How well do first-principles methods describe Cs2ReCl6 (Fm-3m)?

Curie-Weiss temperature: calculated: r²SCAN+rVV10 -44 K | lab: -45 K (magnetic susceptibility); -45.5 K (by SQUID magnetometry, on a polycrystalline sample)
Lattice constant a: calculated: PBE 10.56 Å; PBEsol 10.21 Å; r2SCAN 10.35 Å | lab: 10.26 Å (K2PtCl6 type); 10.151 Å (7 K, powder X-ray diffraction); 10.258 Å (290 K, powder X-ray diffraction); 10.255 Å (diffraction)
Volume: calculated: HSE06 32.33 Å³/atom; PBEsol 29.59 Å³/atom; SCAN 29.77 Å³/atom; MACE-MPA-0 (machine-learned potential) 33.53 Å³/atom; r²SCAN+rVV10 29.2 Å³/atom; SevenNet-l3i5 (machine-learned potential) 33.39 Å³/atom; r2SCAN 30.86 Å³/atom; RPBE 35.99 Å³/atom; LDA 26.31 Å³/atom; PET-OMat-S (machine-learned potential) 33.18 Å³/atom; PBE 32.72 Å³/atom | lab: 29.96 Å³/atom (diffraction)